r2SCAN+D4 gives layered antiperovskite Na4OI2 a mean atomic volume of 24.2 Å3/atom. In the lab, it shows a volume of 24.67 Å³/atom (diffraction).